First-principles data

| crystal | space group | system | measured | method | remark | result |
|---|---|---|---|---|---|---|
| Mn3PtN | R-3m | +3% biaxial strain in the (10-10) plane, other dimensions held | - | PBEsol | - | net spin moment 0.00 Bohr magnetons per atom |
| ordered RuGe₀.₂₅Si₀.₇₅ | R3, #146 | - | - | MACE-MPA-0 (machine-learned potential) | - | atomic volume 13.6 A^3/atom |
| Ta5NbV2C8 | P2/m | +0.5% uniaxial strain along [100] | - | PBE | - | DOS within ~0.4 eV of EF 0.394 states/eV per atom; strain energy 0.415 meV per atom; applied uniaxial stress (σ > 0 for tension) 2.530 GPa |
| TaNbW2C2N2 | Pmm2 | +4.5% biaxial strain in the (001) plane | - | TPSS | - | DOS within ~0.2 eV of EF 0.081 states/eV per atom |
| 4H-germanium | - | +2% biaxial strain in the (0001) plane | unstrained Ge (diamond, Fd-3m): highest zone-centre phonon = 300.7 cm⁻¹ (single crystal, 298 K, Raman scattering) | Tersoff (force field) | without LO-TO splitting | highest optical phonon frequency at Γ 323 cm-1 |
| CsSnCl₂Br | P4/mmm, #123 | +2% biaxial strain in the (001) plane | unstrained CsSnCl2Br (alloy, Pm-3m): band gap = 2.42 eV (diffuse reflectance) | r2SCAN | - | calculated smallest direct gap 0.997 eV |
| SnC (tin carbide) | P3m1, #156 | - | - | optB88-vdW | - | atomic volume 17.6 A^3/atom |
| CoAgCu | P3m1, #156 | +4.5% shear strain between [11-20] and [0001] | - | PET-OMat-S (machine-learned potential) | - | strain energy 3.175 meV per atom; τ 1.654 GPa |